Computed values

Q: What does HSE06@PBE give for a sheet of ordered SnS0.5Te0.5 (+1% biaxial strain in its plane)?
A: The computed lowest direct bandgap is 0.889 eV.

In experiments on unstrained HfS2 (1T, P-3m1), the highest zone-centre phonon is 337.4 cm⁻¹ (single crystal, 300 K, Raman scattering).
Q: What does PBE+D3(BJ) give for CdI2-type HfS2 (+1.5% biaxial strain in the (0001) plane) (remark: without LO-TO splitting)?
A: The highest optical phonon frequency at Γ is 326 cm^-1.

Q: What does r2SCAN give for Nb3W3C5 (Cm, monoclinic)?
A: The D(E) averaged from about 0.4 eV below to about 0.4 eV above EF is 0.391 states/eV per atom.

Q: What does rev-vdW-DF2 give for PtOS (P3m1) (remark: without LO-TO splitting)?
A: The highest optical phonon frequency at Γ is 433 cm^-1.

Experimentally, TaS2 (phase not stated) has a formation enthalpy of -354 kJ/mol (298.15 K).
Task: estimate the PBEsol result for TaS2 (Pnnm, orthorhombic).
Answer: ΔHf -0.96 eV per atom

Task: estimate the LDA (VWN) result for ordered Hf0.5Zr0.5S2 (P-3m1, trigonal) (-1.6% uniaxial strain along [1-100]).
Answer: hole effective mass mh* harmonically averaged over directions 0.572 m_e

Task: estimate the PBE+D3(BJ) result for ZrPtS4 (P2/m, monoclinic) (+3% uniaxial strain along [010], other dimensions held).
Answer: computed lowest direct bandgap 0.850 eV

Task: estimate the r2SCAN result for Rb3Fe2ZnF9 (P63/mmc).
Answer: max. atomic spin moment ms 3.670 Bohr magnetons

Q: What does PBEsol give for ZrSiC2 (Cm)?
A: The average distance from the Zr site to its 4 nearest neighbors is 2.135 Å.

In the lab, unstrained BaTiO3 (perovskite, P4mm) shows a density of 6 g/cm³ (approximate). In the lab, unstrained BaTiO3 (tetragonal perovskite type, P4mm) shows a = 3.989, c = 4.029 Å.
Task: estimate the PBE result for tetragonal BaTiO3 (-0.8% uniaxial strain along [001]).
Answer: lattice parameter a 4.003 Å, length of lattice vector c 4.194 Å, calculated density 5.762 g cm⁻³, mean NN distance 2.096 Å, min. Ba–1NN distance 2.819 Å and distance from Ba to its farthest first-shell neighbor 2.981 Å

Q: What does PBEsol give for ZrRuCo5Ge6 (Cmm2, orthorhombic)?
A: The atomic volume is 13.1 Å3/atom.

Q: What does PBEsol give for Cd2Bi (P6/mmm, hexagonal)?
A: The Fermi-surface average of vF is 10.10 10⁵ m/s.

Experimentally, unstrained Fe (Im-3m) has a volume of 11.70 Å³/atom (8 K, diffraction).
Task: estimate the MACE-MPA-0 (machine-learned potential) result for Fe (I4/mmm, tetragonal) (+1.2% uniaxial strain along [001]).
Answer: atomic volume 10.4 Å3/atom

Q: What does LDA give for SnSi4CGe4 (R3m, rhombohedral) (at 9 GPa)?
A: The lattice parameter a is 3.679 Å, the length of lattice vector c is 46.32 Å, the calculated density is 4.896 g cm⁻³, the mean NN distance is 2.205 Å, the min. C–1NN distance is 1.864 Å and the distance from C to its farthest first-shell neighbor is 1.864 Å.

Task: estimate the r²SCAN+rVV10 result for Zn3Sn5O8 (P4mm).
Answer: computed bandgap energy 0.00 eV

Task: estimate the PET-OMat-S (machine-learned potential) result for Fe3Pt2Co3 (P-4m2, tetragonal) (+1% biaxial strain in the (001) plane).
Answer: E_strained − E_unstrained 1.606 meV per atom and mean biaxial stress (tension positive) 1.981 GPa

Task: estimate the HSE06 result for a sheet of SnO.
Answer: computed bandgap energy 2.94 eV

Experimentally, unstrained LiO (P63/mmc) has an optical gap of 3.0 eV (powder, 295 K, UV/Vis diffuse reflectance).
Task: estimate the LDA result for hexagonal LiO (P63/mmc) (-0.75% biaxial strain in the (0001) plane).
Answer: computed bandgap energy 2.09 eV

Q: What does r²SCAN+rVV10 give for GeTiO3 (Pm-3m, cubic)?
A: The atomic volume is 11.4 Å3/atom.

Q: What does PBEsol give for MgCdSn2P4 (I-4, tetragonal) (+2% biaxial strain in the (001) plane)?
A: The atomic volume is 25.3 Å3/atom.

Task: estimate the r²SCAN+rVV10 result for ordered MoS0.75Te1.25 (Cm, monoclinic) (-1.2% uniaxial strain along [010]).
Answer: computed bandgap energy 0.64 eV

Task: estimate the PET-OMat-S (machine-learned potential) result for Fe2CoNi (P4mm, tetragonal) (+3% uniaxial strain along [110]).
Answer: E_strained − E_unstrained 7.590 meV per atom and tension-positive uniaxial stress 7.265 GPa

Q: What does PBE give for V12AsP6 (P-6, hexagonal)?
A: The net magnetic moment μ is 0.00 Bohr magnetons per atom.

Task: estimate the PET-MAD-S 1.6 (machine-learned potential) result for KYF4 (R-3m, rhombohedral).
Answer: C44 28.56 GPa